First-principles data

LDA predicts that In2CuMnS4 (Fmm2) has a computed VBM–CBM gap of 0.00 eV.
PET-OMat-S (machine-learned potential) gives Ta3TiC2Pb2 (P3m1) a shear modulus (VRH average) of 56.26 GPa, a VRH-averaged elastic modulus E of 147.6 GPa, a single-crystal elastic constant C11 of 218.6 GPa, a single-crystal elastic constant C12 of 82.50 GPa, a single-crystal elastic constant C13 of 100.8 GPa and a single-crystal elastic constant C33 of 175.1 GPa.
PBEsol gives ZnTa2O6 (P42/mnm) a static εr of 37.0. When ZnTa2O6 (Pbcn) is measured, the static permittivity is 38 (ceramic, microwave frequency).
r2SCAN gives Lu5Ru4In intermetallic (P4/mmm) (on the lattice of Sc5Ru4In) a ⟨dNN⟩ of 2.789 angstrom and an average distance from the Lu site to its first coordination shell of 2.939 angstrom.
HSE12s predicts that C5H6N2S5 (P-1) has a computed min. direct gap of 1.922 eV.
HSE06 gives Zr3Fe2Ni intermetallic (I4/mmm) (remark: doubtful) an average volume per atom of 17.2 Å3/atom.
rMS-RPBEl gives fcc Ta an average volume per atom of 18.4 Å3/atom. Measurements on Ta (P-421m) find a volume of 18.34 Å³/atom (diffraction).
WC gives the manganese mercury selenide MnHg3Se4 (P-43m) (no spin) (remark: doubtful: it includes the strain energy of another functional's geometry) a ΔE vs. FM start of 1822 meV per Mn atom.
r2SCAN gives CePtIn2 intermetallic (Cmcm) (remark: doubtful: the cell isn't fully relaxed) an average volume per atom of 23.0 Å3/atom.
mBJ gives Zn2BiSbO6 (R-3) an effective mass of electrons of 0.39 m₀.
PBEsol predicts that ordered TiCoSi0.5Ge0.5 (Pm) (Pm order with 58% unlike pairs) has an average volume per atom of 13.0 Å3/atom.
PBEsol gives ordered Ba0.5Sr0.5TiSn2O6 (I4mm) (-1% biaxial strain in the (001) plane) a hole eff. mass (directional harmonic avg.) of 0.750 m₀, an E(ε) − E(0) of 0.628 meV/atom and an average in-plane normal stress (+ tensile, − compressive) of -0.671 GPa.
HSE06 predicts that the potassium magnesium cobalt hydride K2MgCoH6 (P-3m1) has an average volume per atom of 14.3 Å3/atom.
r2SCAN predicts that CsIrS2 (P63/mmc) has a ΔHf of -0.83 eV per atom.
r²SCAN+D3(BJ) gives WSSe (Pm) a hole eff. mass (directional harmonic avg.) of 0.732 m₀.
LDA (VWN) predicts that Ni4CoAl5 intermetallic (P4/mmm) (remark: doubtful) has a density of states within about 0.2 eV of the Fermi energy of 0.461 states/eV per atom.
PBEsol gives VO2 (Cmcm) a computed VBM–CBM gap of 0.00 eV. In experiments on VO2 (monoclinic M1, P21/c), the optical gap is 0.6 eV (insulating phase).
PBEsol predicts that the cesium thorium bromide Cs2ThBr6 (Fm-3m) (on the lattice of Cs2ThI6) (remark: doubtful) has a hole eff. mass (directional harmonic avg.) of 2.224 m₀.
r2SCAN predicts that Co9CuSn2 intermetallic (P-3m1) has a density of states within about 0.4 eV of the Fermi energy of 0.809 states/eV per atom, a spin polarization around the Fermi energy of -61.01 % and a maximum atom-resolved spin moment of 2.105 Bohr magnetons.
PBEsol predicts that ScPtCoCu (Pmmm) has a density of states within about 0.2 eV of the Fermi energy of 0.911 states/eV per atom, a mean Fermi speed of 2.191 10⁵ m/s, a spin polarization around the Fermi energy of -74.85 % and a maximum atom-resolved spin moment of 0.714 Bohr magnetons.
PET-OMat-S (machine-learned potential) predicts that Ca2Zn4AlSn3 (C222) has a ΔHf of -0.29 eV per atom.
PBEsol gives GdAgSe2 (I41md) a lattice parameter along the a axis of 5.627 angstrom, a cell length c of 12.18 angstrom, a ρ of 7.286 g/cm^3, a ⟨dNN⟩ of 2.773 angstrom, a shortest Ag nearest-neighbour distance of 2.728 angstrom and a distance from silver to the furthest atom in its first coordination sphere of 2.890 angstrom. Measurements on GdAgSe2 (tetragonal, AgYbS2 type, I41md) find a density of 7.03 g/cm³ (X-ray).
PBEsol predicts that Ni2Ag3Cu2 intermetallic (C2/m) has a ρ of 10.10 g/cm^3, a ⟨dNN⟩ of 2.516 angstrom, a lattice parameter along the a axis of 8.487 angstrom, a unit-cell parameter b of 3.740 angstrom, a cell length c of 5.926 angstrom and a conventional-cell β of 96.70 degrees.
PET-OMat-S (machine-learned potential) predicts that A-type Y2O3 (P-3m1) has a K0 of 141 GPa. Experimentally, Y2O3 (Ia-3) has a bulk modulus of 148.9 GPa (polycrystal, 99.7% dense, ultrasonic).